First-principles data

compound; symmetry; case; experiment; method; result
Ta2GaC MAX phase; -; -; -; r²SCAN; total magnetic moment per atom 0.0 μB/atom
Nb4AlC3; P63/mmc; (10-10) surface; -; GGA-PBEsol; vacuum work function 4.0 eV
CdBe2Se3; #43; Sb at the Se position; -; the study of a defect (r2SCAN, against HSE06's band edges, with one trapped carrier's self-interaction removed); "defect formation energy (DFE) with EF at the center of the band gap, under defect-favoring growth conditions 1.28 eV; mid-gap defect formation energy minimised over sites and allowed chemical potentials 1.28 eV"
BaSm2FeTe5; #140; (112) face; -; r²SCAN; surface energy σ 0.4 J/m²
BaBe3O4; #190; (0001) face; -; r²SCAN; surface energy σ 0.8 J/m²
Ga4SnO8; #12; -; -; HSE; theoretical band gap Eg 4.1 eV
Sn5Te6; R-3m; -; -; r2SCAN+rVV10; cell volume per atom 32 Å3/atom
TaSb3O7; #4; -; -; a search for surface states (r2SCAN); "theoretical extension of empty surface states into the gap from the conduction band edge 0.00 eV; theoretical extent of occupied surface states into the band gap 0.00 eV; theoretical total extent of surface states into the band gap 0.00 eV"
Sr3Cu4Ge4; #71; -; -; r2SCAN+rVV10; formation energy -0.4 eV/atom
Ta3Ru5B2; #127; -; -; r²SCAN; bulk modulus K 305 GPa
V3CAs; #63; (130) face; -; r²SCAN; surface energy σ 1.4 J/m²
Ba3Ti2O6; #139; (001) face; -; GGA-PBEsol; surface energy σ 0.3 J/m²
Cr3GeN; #113; -; -; GGA-PBEsol; formation energy -0.4 eV/atom
calcite LuBO3; -; -; LuBO3 (phase not stated): density 6.9 g/cm³; HSE; "theoretical minimum direct band gap 7.28 eV; bandgap calculated with spin–orbit coupling (SOC) 6.90 eV; theoretical density 6.83 g/cm3; decomposition energy ΔEd (compound minus competing phases) 18 meV/atom"
Ca3MoO6; P21/c; (011) surface; -; r²SCAN; surface energy σ 1.1 J/m²
Sc2Ti4O9; #165; (11-23) face; -; r²SCAN; vacuum work function 2.9 eV
Ca5Ga2As6; #55; -; density 4.218 g/cm³ (orthorhombic, X-ray density); r²SCAN; "theoretical density 4.22 g/cm3; decomposition energy ΔEd (compound minus competing phases) -16 meV/atom; cohesive energy Ec 3.69 eV/atom"
KCdZn2(BO3)2F; #163; -; volume 12.81 Å³/atom (295 K, diffraction); r²SCAN; cell volume per atom 13 Å3/atom
YInN2; #33; (210) face; -; r²SCAN; surface energy σ 1.4 J/m²
Ag2GaBO4; #82; (121) face; -; r²SCAN; surface energy σ 0.9 J/m²
PbBr4; #14; -; -; DD-RSH-CAM with spin-orbit coupling; theoretical band gap Eg 3.2 eV
Co2B; I4/mcm; (211) surface; -; RPBE; DFT-RPBE adsorption energy E_ads of O -0.36 eV
Ba2PdSi; #160; -; -; r2SCAN+rVV10; cell volume per atom 37 Å3/atom
ordered Sn0.2Ge0.8Te0.8Se0.2; #160; (10-14) face; -; r2SCAN+rVV10; surface energy σ 0.5 J/m²
Be2Sn2AsP3; C2; -; -; HSE; "theoretical minimum direct band gap 1.62 eV; bandgap calculated with spin–orbit coupling (SOC) 1.45 eV"
CaMg3O4; #65; -; -; HSE; theoretical band gap Eg 5.8 eV
defect chalcopyrite HgIn2Te4; #82; -; -; r2SCAN+rVV10; "elongation of the Wulff polyhedron 1.08; flatness of the equilibrium crystal shape 1; proportion of the equilibrium particle surface occupied by the dominant facet type 50 %; Wulff-shape surface energy Σγ_hkl A_hkl/ΣA_hkl 0.45 J/m²; 5 nm particle formation energy -0.250 eV/atom; sphericity of the equilibrium crystal shape 0.95"
Ca11Mg(O2)6F12; #1; -; -; r²SCAN; total magnetic moment per atom 0.0 μB/atom
Zr4Zn3; #191; (10-13) face; -; r²SCAN; vacuum work function 3.7 eV
IrPt2; #164; B interstitial; -; r²SCAN; "B binding energy (one added atom) 0.06 eV; relaxation volume Ω_rel of an interstitial boron atom 9.2 Å³; change in total cell magnetisation on addition of one boron atom 0.00 μ_B"
Y2Pt3Cu; #166; (11-20) face; -; r²SCAN; surface energy σ 1.5 J/m²
RaPd2P4; #139; -; -; r²SCAN; bulk modulus K 94 GPa